Calculated properties

Crystal & Space group & System & Theory & Result & measured \\
\hline
Ir2VNb & P4/mmm & - & r2SCAN meta-GGA & Néel temperature T_N 253 K; T_ord (mean field) 383 K; paramagnetic Curie temperature θ_p -325 K; bandwidth of spin-wave excitations 160 meV; speed of the fastest magnons 85 km/s & - \\
RhSrTeO6 & P312 & - & r2SCAN meta-GGA & root-mean-square displacement of Sr along one axis at 298 K 0.087 angstrom; root-mean-square displacement of Rh along one axis at 298 K 0.065 angstrom; root-mean-square displacement of Te along one axis at 298 K 0.065 angstrom; root-mean-square displacement of O along one axis at 298 K 0.090 angstrom & - \\
TaON & C2/m & - & r2SCAN meta-GGA & electron-polaron mass m_pol 1.9 mₑ & - \\
Al5AuTe8 & P-42m & - & r2SCAN+rVV10 and r2SCAN & electron-polaron mass m_pol 0.44 mₑ; polaron mass for holes 0.84 mₑ & - \\
PdNi8 & I4/mmm & - & r2SCAN + SOC & palladium orbital moment m_orb for S ∥ c 0.023 μB; orbital moment of Pd for a-axis magnetisation 0.024 μB & - \\
Pd6RhNi & P4/mmm & - & r2SCAN meta-GGA & maximum ρλ over the transport axes 13.2 ×10⁻¹⁶ Ω m²; current spin polarization 25 % & - \\
Al2Au2La & I4/mmm & - & r2SCAN meta-GGA & principal EFG component V_zz at the Au site 4.14 ×10²¹ V/m²; quadrupole asymmetry parameter for gold 0.00 & - \\
ZnMgCsF6 & Imma & - & r2SCAN meta-GGA & D_sw 397 meV Å²; exchange constant A 1.2 pJ/m & - \\
Al2Fe8Si & C2/m & - & r2SCAN + SOC & μ_orb of Si (spins ∥ [0.42 0 1]) -0.003 μB; orbital magnetic moment of silicon with spins along the b axis -0.003 μB & - \\
PtCoMnNb & Pmmm & - & r2SCAN + SOC & orbital magnetic moment of cobalt with spins along the b axis 0.032 μB; orbital magnetic moment of platinum with spins along the b axis 0.004 μB & - \\
NiCoSi & Pnma & - & r2SCAN + SOC & magnetocrystalline anisotropy energy per unit volume 0.29 MJ/m³; magnetocrystalline energy 0.057 meV per magnetic atom; anisotropy field 3.0 T; κ (magnetic hardness) 2.49; upper bound on (BH)_max 12 kJ/m³ & - \\
o-Cu5CsS3 & - & - & GW (G0W0 from r2SCAN) & calculated smallest valence-to-conduction band separation at the same k-point 1.21 eV; Z_VBM 0.71; QP weight at the CBM 0.74; calculated band-gap energy (incl. SOC) 1.19 eV; calculated minimum direct band gap with spin-orbit coupling 1.20 eV & band gap 1.41 eV (UV-vis diffuse reflectance) \\
Zn3AuSc4 & P4/mmm & - & r2SCAN meta-GGA & modulus of the gold nuclear quadrupole coupling e²Qq/h 13.0 MHz; highest zero-field quadrupole resonance frequency of the Au nuclei 6.52 MHz & - \\
GaIr3Sc2 & P63/mmc & - & r2SCAN meta-GGA & modulus of the iridium nuclear quadrupole coupling e²Qq/h 568 MHz; highest zero-field quadrupole resonance frequency of the Ir nuclei 310 MHz & - \\
BeIr5Mg2B2 & P4/mbm & - & r2SCAN meta-GGA & quadrupole asymmetry parameter for boron 0.18 & - \\
Bi2Sr2Ba2S & I4/mmm & - & HSE06 + SOC & Seebeck coefficient α at 600 K without doping -51 μV K⁻¹; Seebeck coefficient α at 900 K without doping -46 μV K⁻¹ & - \\
Sr2IrN & P4/mmm & - & r2SCAN+rVV10 & modulus of the iridium nuclear quadrupole coupling e²Qq/h 1121 MHz; highest zero-field quadrupole resonance frequency of the Ir nuclei 560 MHz & - \\
AuIrBa2N & P4/mmm & - & r2SCAN+rVV10 & T_vis of a 10 nm film 41 % & - \\
Rh2MgCa6 & Immm & - & r2SCAN meta-GGA & plasma frequency ω_p 1.90 eV; root-mean-square Fermi velocity 2.75 ×10⁵ m/s; resistivity–mean free path product (ρλ) 40.5 ×10⁻¹⁶ Ω m²; plasma frequency along the direction where it is lowest 1.72 eV; largest principal plasma frequency 2.05 eV; best-axis ρλ 34.5 ×10⁻¹⁶ Ω m² & - \\
In6IrSr & Pmma & - & r2SCAN meta-GGA & principal EFG component V_zz at the Ir site -5.19 ×10²¹ V/m²; quadrupole asymmetry parameter for iridium 0.69 & - \\
Cu2CrSiS4 & I-42m & - & r2SCAN + SOC & m_orb(Cr) for M ∥ [110] -0.013 μB & - \\
SnCrAgS4 & Imma & - & r2SCAN + SOC & orbital moment of Cr for a-axis magnetisation -0.019 μB; chromium orbital moment m_orb for S ∥ c -0.019 μB & - \\
In2Au2Pd3 & C2/m & 197Au nuclear gamma resonance (NGR) spectrum & r2SCAN meta-GGA & quadrupole splitting ΔE_Q of Au 0.90 mm/s; principal EFG component V_zz at the Au site 8.50 ×10²¹ V/m²; quadrupole asymmetry parameter for gold 0.00 & - \\
Ca6CoC2N7 & P21212 & at 300 K & r2SCAN meta-GGA & median v_g of heat-carrying phonons 3.0 km/s & - \\